Q: What does r2SCAN+rVV10 give for TiGe2F8 in Pc, #7?
A: The formation energy is -2.88 eV per atom.

Q: What does r2SCAN give for the (100) surface plane of MgHg3Se4 in P-43m, #215 (remark: may be polar)?
A: The surface energy is 1.20 J/m².

Q: What does r2SCAN+U give for the (001) surface of MgFe5O9 in P-1 (on: anion)?
A: The adsorption energy of H on an anion is -1.81 eV.

Task: estimate the HSE06 result for NaLiMg4Ga2Te8 in P-42m.
Answer: computed band gap with spin-orbit coupling 2.46 eV

Task: estimate the r2SCAN result for Tl2Sr2TiNb2O10 in Fmm2, #42.
Answer: volume 14.3 Å³ per atom

Q: What does an estimate of Ce³⁺'s light (PBEsol ΔSCF and a learned potential's force constants, scaled to measurement) give for Ba4SrH4(CN2)3 in R-3m, #166?
A: The estimated energy of Ce³⁺'s 5d-4f emission is 2.79 eV.

Task: estimate the r2SCAN result for LiRhTe2 in R-3m, #166.
Answer: magnetic moment 0.00 μB per atom

Q: What does r2SCAN give for Ca3WO6 in P21/c, #14?
A: The bulk modulus is 132 GPa.

Task: estimate the r2SCAN+rVV10 result for K2PdAs2 in Cmcm, #63.
Answer: density 3.82 g/cm³, energy above competing phases 18 meV/atom and cohesive energy 3.08 eV/atom

Q: What does r2SCAN give for AgB3O5 in P-62c, #190?
A: The formation energy is -2.14 eV per atom.

Q: What does HSE06 give for RaTiO3 in Pm-3m?
A: The computed least direct gap is 3.04 eV.

Q: What does r2SCAN give for MnGe16MoSi6O48 in P1, #1 (remark: the magnetic order is undecided)?
A: The magnetic moment is 0.07 μB per atom.